DFT results

ordered Si0.5Sn0.5 [Pmma, No. 51], -2% uniaxial strain parallel to [010] / GFN1-xTB (tight binding) / volume per atom: 26.8 Å³ per atom
MoZrN2 [P-6m2, No. 187] / DFT-PBEsol / volume per atom: 10.7 Å³ per atom
CuNbO3 [R-3c, No. 167] / DFT-PBE / volume per atom: 11.3 Å³ per atom; vs measured: CuNbO3 (C2/m): volume 13.54 Å³/atom (diffraction)
Ag5In3Sb4 [Pmm2, No. 25], biaxially strained by -0.8% in the (001) plane / DFT-PBEsol / volume per atom: 22.6 Å³ per atom
lead(II) zirconate [P4mm, No. 99] / DFT (r2SCAN) / computed E_g: 2.60 eV
ScTi6Mo [P-6m2] / r2SCAN+rVV10 / D(E) averaged from about 0.2 eV below to about 0.2 eV above E_F: 1.192 states/eV per atom
tungsten(IV) sulfide, isolated sheet, +0.5% uniaxial strain along the shortest lattice vector / DFT (r2SCAN) / conduction band minimum below the vacuum level: 4.06 eV
ordered Sc0.5In0.5N [P3m1, No. 156], biaxially strained by -1% in the (0001) plane / revPBE+D3(BJ)-ATM / volume per atom: 14.8 Å³ per atom